Simulation summary

DFT-LDA predicts that MnS (Fm-3m, cubic) (remark: not the ground state) has a density of states N(E) averaged over approximately E$_{F}$ ± 0.2 eV of 0.716 states/eV per atom, a Fermi velocity averaged over the Fermi surface of 5.501 10⁵ m/s, a spin polarization around the Fermi energy of -26.86 % and a maximum local spin moment of 3.544 Bohr magnetons. As measured, it has an ordered moment of 4.54 μB (for Mn, at 4.2 K, by neutron diffraction).
DFT (PBEsol) gives CuBa$_{2}$S$_{3}$ (P-6, hexagonal) a N(E$_{F}$) of 1.572 states/eV per atom.
TPSS gives marcasite-type RuSb$_{2}$ (-2% (001) biaxial strain) a volume per atom of 21 Å^3/atom. In the lab, unstrained RuSb2 (Pnnm) shows a volume of 21.05 Å³/atom (diffraction).
DFT (PBEsol) predicts that Sr$_{2}$Ge (P6$_{3}$/mmc, hexagonal) has a ρ$_{calc}$ of 4.428 g/cc, an average nearest-neighbor distance ⟨d$_{NN}$⟩ of 3.275 angstrom, a cell length a of 5.376 angstrom, a cell parameter along the c axis of 7.428 angstrom and an average Sr-site bond length (first coordination sphere) of 3.538 angstrom.